Within HSE06@PBE, dilithium tungstate (Li₂WO₄) [Fd-3m] (-1.2% biaxial strain in the (001) plane) is found to have a calculated minimum direct energy gap of 6.489 eV.

Within LDA, rock-salt ZnTe [Fm-3m] (remark: without LO-TO splitting) is found to have a highest optical phonon frequency at Γ of 91 cm-1. Measurements on ZnTe (zinc blende, F-43m) find a highest zone-centre phonon of 177 cm⁻¹ (single crystal, 300 K, off-resonance Raman).

Within PBE, elpasolite Rb₂NaAlF₆ is found to have a V/N of 15 Å³/atom.

ordered HfSi₀.₅Ge₀.₅ [Pmmm] was studied in PBE, where its V/N equals 18 Å³/atom.

MgHfSi₂O₇ [C2] (+2.4% biaxial strain in the (010) plane) was studied in PBE, where its electron effective mass equals 0.51 m_e.

AgAuS [Cmcm] was studied in PBE (remark: doubtful: it relaxed to a cell whose proportions differ from the given one's by over 8%), where its V/N equals 23 Å³/atom.

Within vdW-DF-cx, Mo₆C₅ [C2/m] is found to have a density of states N(E) averaged over approximately EF ± 0.4 eV of 0.579 states/eV per atom.

CdMnTe2 [Pmmm] (+2.4% shear strain between [010] and [100]) was studied in revTPSS (remark: doubtful), where its density of states N(E) averaged over approximately EF ± 0.4 eV equals 0.185 states/eV per atom.

Within LDA, Au₄O₃S₃ [C2] (+3% biaxial strain in the (001) plane) is found to have a total energy per atom referenced to zero strain of 10.16 meV atom⁻¹ and a direction-averaged in-plane stress σip (positive for tension) of 3.445 GPa.

ZnSnN2 [Cm] was studied in r2SCAN, where its E − E(Pna21 ordering) equals 120.9 meV atom⁻¹.

Within PBE, a nanosheet of SnMoSe₄ (on the lattice of SnMoS4) is found to have a density of states N(E) averaged over approximately EF ± 0.2 eV of 0.374 states/eV per atom.

Au₄Ge₃ [R-3m] was studied in MACE-MPA-0 (machine-learned potential) (remark: doubtful: it includes the strain energy of another functional's geometry), where its E_f equals 0.1 eV atom⁻¹.

Within PBEsol, MoSi [Cmmm] is found to have a density of states N(E) averaged over approximately EF ± 0.2 eV of 0.759 states/eV per atom and an average band velocity magnitude at EF of 6.147 10⁵ m/s.

Within r²SCAN+rVV10, Pb3SSe2 [P-3m1] is found to have a density of states N(E) averaged over approximately EF ± 0.2 eV of 0.216 states/eV per atom.

rubidium iodide (RbI) [Fm-3m] (on the lattice of RbBr) was studied in PBE, where its mean distance to the closest neighbouring atom equals 3.511 Å and its average of the 6 shortest interatomic distances from the I site equals 3.511 Å.

cuprous tetrachloroaluminate (CuAlCl₄) [Cmmm] (at 6 GPa) was studied in PBEsol, where its cell parameter a equals 7.628 Å, its lattice parameter b equals 8.170 Å, its unit-cell edge length c equals 3.433 Å, its density equals 3.606 g/cm3, its mean distance to the closest neighbouring atom equals 2.285 Å and its average of the 6 shortest interatomic distances from the Al site equals 2.301 Å.

Within r2SCAN, hafnium(III) nitride (HfN) [P6₃/mmc] (+3.6% uniaxial strain along [0001], other dimensions held) is found to have a density of states N(E) averaged over approximately EF ± 0.2 eV of 0.288 states/eV per atom, a total energy per atom referenced to zero strain of 25.79 meV atom⁻¹ and a uniaxial stress (tension positive) of 19.41 GPa.

Ti₄FeIr₂Ni [R-3m] was studied in MACE-MPA-0 (machine-learned potential), where its min. optical phonon freq. at Γ (imag. as negative) equals 36.53 cm-1.

Within r2SCAN, YSc2InN4 [I4/mmm] (+6.75% shear strain between [110] and [001]) (remark: without LO-TO splitting) is found to have a highest optical phonon frequency at Γ of 539 cm-1.

Within HSE06, HgCdSe2 [P63mc] is found to have a calculated energy band gap of 0.6 eV.

Within PBE, TiHfCN [P4/mmm] is found to have a c13 of 107.3 GPa, a c33 of 511.8 GPa, a c44 of 166.7 GPa, a ħω_p (directional average) of 5.845 eV, an ab-plane unscreened plasma frequency of 5.812 eV and a bare c-axis plasma frequency ωp,c of 5.910 eV.

1T-hafnium(IV) sulfide was studied in LDA, where its calculated minimum direct energy gap equals 1.613 eV.

Pb2Ge5Si5 [P3m1] (-0.8% biaxial strain in the (0001) plane) was studied in r2SCAN, where its perpendicular strain ε⊥ along the (0001) normal equals 0.421 %.

Within r2SCAN, thorium hexaboride (ThB₆) [Pm-3m] (-1.6% biaxial strain in the (001) plane) is found to have a density of states N(E) averaged over approximately EF ± 0.2 eV of 0.206 states/eV per atom, a total energy per atom referenced to zero strain of 9.229 meV atom⁻¹ and a direction-averaged in-plane stress σip (positive for tension) of -9.713 GPa.

Within optB88-vdW, cadmium monosulfide (CdS) [P-6m2] is found to have an E_f of -0.5 eV atom⁻¹. When CdS (P63mc) is measured, the formation enthalpy is -161.9 kJ/mol, or -0.839 eV/atom (single crystal, 298 K).

Within r2SCAN, ordered Sc₀.₅In₀.₅N [R-3m] is found to have a c13 of 97.07 GPa, a c33 of 393.4 GPa and a c44 of 107.8 GPa.

Within LDA, GaAlPSb [R3m] is found to have a V/N of 24 Å³/atom.

BaCaSn₂O₆ [P4/mmm] was studied in PBE (remark: doubtful), where its hole effective mass (harmonic mean over directions) equals 1.950 m_e.

HfGe4SiN8 [C2/m] was studied in GLLB-SC, where its hole effective mass (harmonic mean over directions) equals 0.531 m_e.

HfTiNbN3 [P3m1] was studied in LDA, where its density of states N(E) averaged over approximately EF ± 0.4 eV equals 0.409 states/eV per atom.

Within PBEsol, CoNiAl₂ [P4/mmm] (at 1.5 GPa) is found to have a cell parameter a of 2.815 Å, a unit-cell edge length c of 5.757 Å, a density of 6.245 g/cm3, a mean distance to the closest neighbouring atom of 2.450 Å, a smallest first-neighbour distance of nickel of 2.469 Å and a first-shell Ni bond distance (max.) of 2.469 Å.

BaSnO₂ [P4mm] (-2.25% biaxial strain in the (001) plane) was studied in PBE, where its V/N equals 20 Å³/atom.